DFT results

(C<sub>2</sub>H<sub>3</sub>N)<sub>2</sub>(I<sub>2</sub>) (C2/m, No. 12)
functional: r²SCAN+D4
density: 2.48 g cm⁻³
energy above the lowest-energy combination of other phases: 327 meV per atom

CoFeO(PO4) (Pnma)
functional: r²SCAN+U
volume per atom: 11 Å³/atom
measured: volume = 10.90 Å³/atom (diffraction)

KPbIO<sub>6</sub> (P312, No. 149)
functional: r²SCAN
formation energy from the elements: -0.9 eV per atom

MnNiP (F-43m)
functional: r²SCAN
total magnetic moment per atom: 1.3 Bohr magnetons per atom

AgB<sub>5</sub>S<sub>8</sub> (Imm2, No. 44)
functional: r²SCAN
total magnetic moment per atom: 0.0 Bohr magnetons per atom

Na<sub>2</sub>Rh<sub>3</sub>PdB<sub>4</sub> (C222, No. 21)
functional: r²SCAN
formation energy from the elements: -0.3 eV per atom

CaCo<sub>2</sub>As<sub>2</sub> (I4/mmm, No. 139), transition: Curie
functional: PBE linear response, mean field
mean-field Curie temperature from linear-response theory: 275 K

LaO(OH) (P63mc)
functional: r²SCAN+rVV10
formation energy from the elements: -2.7 eV per atom

aluminum arsenate (I4<sub>1</sub>md, No. 109)
functional: GGA-PBE
volume per atom: 9 Å³/atom
measured: AlAsO4 (P3121): volume = 13.68 Å³/atom (diffraction)

Li4PdBr2 (R-3m)
functional: optB86b-vdW
total magnetic moment per atom: 0.0 Bohr magnetons per atom

TiVNi<sub>2</sub>Ga<sub>2</sub> (P6<sub>3</sub>/mmc, No. 194)
functional: GGA-PBE
total magnetic moment per atom: 0.0 Bohr magnetons per atom

HfMo<sub>3</sub>Mn<sub>3</sub> (P-6m2, No. 187)
functional: r²SCAN+rVV10
density: 9.98 g cm⁻³
energy above the lowest-energy combination of other phases: 107 meV per atom
cohesive energy: 4.99 eV per atom
DOS at the Fermi level: 0.98 per eV per atom

CaCuO2Br (I4mm)
functional: r²SCANh
formation energy from the elements: -1.5 eV per atom

NaC<sub>9</sub> (Cmmm, No. 65)
functional: r²SCAN+rVV10
formation energy from the elements: 0.0 eV per atom

Na<sub>5</sub>La<sub>6</sub>O<sub>6</sub>Br<sub>13</sub> (Cmm2, No. 35)
functional: HSE06
calculated electronic band gap: 1.2 eV

AgMgAlF<sub>6</sub> (P4/nmm, No. 129)
functional: r²SCAN
total magnetic moment per atom: 0.0 Bohr magnetons per atom